| Compound | Symmetry | Case | Functional | Remark | Volume [Å³ per atom] | measured |
|---|---|---|---|---|---|---|
| potassium iron(II) fluoride | P4/mmm | 1.5 GPa | r2SCAN | - | 13.4 | KFeF3 (Pm-3m) at ambient pressure: volume 13.98 Å³/atom (diffraction) |
| SnCdS2 | P4mm | - | rev-vdW-DF2 | - | 24.4 | - |
| Ni3Al4 | C2/m | uniaxial [010] strain of -2% | MEAM (force field) | doubtful: it relaxed to a cell whose proportions differ from the given one's by over 8% | 13.9 | - |
| CaZrPt6B | P4mm | - | PBEsol | - | 15.7 | - |
| SbTaAs2Br2 | P3m1 | 4 GPa | PBE+D3(BJ) | - | 22.2 | - |
| PdNi3Ge2Si2 | Pm | - | PBEsol | - | 13.2 | - |
| InAlB2N4 | Pm | under biaxial strain of +3% in the (010) plane | PBE | - | 11.0 | - |
| Sr3Mn2O5Br2 | I4/mmm | - | MACE-MPA-0 (machine-learned potential) | doubtful: it relaxed to a cell whose proportions differ from the given one's by over 8% | 19.5 | - |
| diplatinum silicide | P63/mmc | - | SevenNet-0 (machine-learned potential) | doubtful: it relaxed to a cell whose proportions differ from the given one's by over 8% | 14.8 | Pt2Si (I4/mmm): volume 15.49 Å³/atom (diffraction) |
| 3R-molybdenum disulfide | - | - | LDA | - | 16.8 | volume 17.68 Å³/atom (diffraction) |
| Al2PAs | R3m | - | PBEsol | - | 21.7 | - |
| PbMgSSe | P4/mmm | - | PET-OMat-S (machine-learned potential) | - | 24.6 | - |
| ordered Ga0.75Al0.25N | P3m1 | under biaxial strain of -0.5% in the (0001) plane | PET-OMat-S (machine-learned potential) | - | 11.4 | - |
| AuBiAsI | R3m | - | SevenNet-0+D3(BJ) (machine-learned potential) | - | 33.4 | - |
| Si2CGe | R3m | +3% biaxial strain in the (0001) plane | PBEsol | - | 16.8 | - |
| Ge2N2O | Cmc21 | under biaxial strain of +2% in the (001) plane | PBE | - | 14.9 | unstrained Ge2N2O (Cmc21): volume 13.68 Å³/atom (diffraction) |